Computed values

- cubic perovskite GeTiO<sub>3</sub>: HSEsol theoretical minimum direct band gap 3.123 eV
- rhombohedral CdZn<sub>5</sub>O<sub>6</sub> [R3]: HSE06@PBE theoretical minimum direct band gap 2.171 eV
- orthorhombic ordered Ge<sub>0.5</sub>Si<sub>0.5</sub>O<sub>2</sub> [Cmmm], +1.5% biaxial strain in the (001) plane, other dimensions held: DFT-PBE theoretical minimum direct band gap 2.299 eV
- ZrTiO4 [Cmmm], -0.8% biaxial strain in the (100) plane: DFT (LDA) theoretical minimum direct band gap 2.274 eV; vs experiment: unstrained ZrTiO4 (alloy, Pbcn): band gap = 3.65 eV (diffuse reflectance at room temperature)
- orthorhombic BaCaHfZrO<sub>6</sub> [Pmmm]: PBE0@PBE theoretical minimum direct band gap 6.050 eV
- Bi<sub>2</sub>Sb<sub>2</sub>Se<sub>3</sub>Te<sub>3</sub>, two-dimensional (2D) nanosheet: DFT (LDA) theoretical minimum direct band gap 1.040 eV
- cubic perovskite BaTiO<sub>3</sub>, +1.2% shear strain between [001] and [110]: DFT-PBEsol theoretical minimum direct band gap 1.827 eV; vs experiment: unstrained BaTiO3 (Pm-3m): band gap = 3.41 eV (thermal gap from high-temperature equilibrium conductivity (above 600 C), conductivity minimum vs PO2)
- orthorhombic AlB<sub>3</sub>N<sub>4</sub> [Pmm2], at 1 GPa: GFN1-xTB (tight binding) theoretical minimum direct band gap 1.333 eV
- MgHgS2 [P-4m2]: GW (G₀W₀@PBE) theoretical minimum direct band gap 1.982 eV
- tetragonal SrSb<sub>2</sub>Ta<sub>2</sub>O<sub>9</sub> [I4/mmm], at 4 GPa: DFT-PBEsol theoretical minimum direct band gap 2.316 eV
- cubic K<sub>2</sub>TaAsO<sub>6</sub> [Fm-3m]: DFT-HSE06 theoretical minimum direct band gap 3.726 eV
- monoclinic MgGeSn<sub>2</sub>N<sub>4</sub> [C2]: HSE06@PBE theoretical minimum direct band gap 1.502 eV